Compound & Space group & System & Functional & Result & lab value \\
\hline
Al3P2As & I-4m2 & biaxial ε∥ = +0.5%, (001) plane & HSE & calculated smallest direct gap 2.588 eV; strain energy 0.411 meV per atom; average in-plane normal stress (+ tensile, − compressive) 0.655 GPa & - \\
zircon VLuO4 & - & uniaxial [110] strain of +2%, laterally clamped & PET-MAD-S 1.6 (machine-learned potential) & strain energy 2.758 meV per atom; longitudinal stress in uniaxial tension (+) or compression (−) 3.352 GPa & - \\
CuZnTiHf & P4mm & - & r²SCAN & mass per unit volume 9.187 g cm⁻³; average nearest-neighbour interatomic distance 2.676 angstrom; lattice parameter along the a axis 3.179 angstrom; unit-cell edge length c 6.355 angstrom; average distance from the Zn site to its 14 nearest neighbors 2.882 angstrom & - \\
In4SbN3 & P-43m & - & r²SCAN & formation energy from the elements 0.2 eV atom⁻¹ & - \\
AlB2P2As & I-4m2 & +2% biaxial strain in the (001) plane, other dimensions held & r²SCAN & strain energy 10.39 meV per atom; average in-plane normal stress (+ tensile, − compressive) 5.368 GPa & - \\
TiPbO3 & P2_1/m & - & GGA-PBEsol & Debye temperature (elastic) 294.4 K & TiPbO3 (P4mm): Debye temperature 337 K (polycrystal, calorimetric, specific heat) \\
PtMgCaGe2 & I-4m2 & - & HSE & bulk modulus K 85 GPa & - \\
Ba3OS2 & P-3m1 & - & WC & harmonic mean of the directional hole effective masses 0.650 m0 & - \\
InSbSeTe2 & C2/m & uniaxial [010] strain of +3%, laterally clamped & r²SCAN+D3(BJ) & lowest optical phonon frequency at Γ (imaginary shown as negative) 36.73 cm-1 & - \\
γ-Ge3N4 & Fd-3m & - & r²SCAN+D3(BJ) & volume 10 Å³ per atom & - \\
AlCdAgS3 & Cm & - & SevenNet-0 (machine-learned potential) & formation energy from the elements -0.7 eV atom⁻¹ & - \\
Ge2BiSbSe5 & Cm & uniaxial [100] strain of +1%, laterally clamped & r²SCAN & lowest optical phonon frequency at Γ (imaginary shown as negative) -77.50 cm-1 & - \\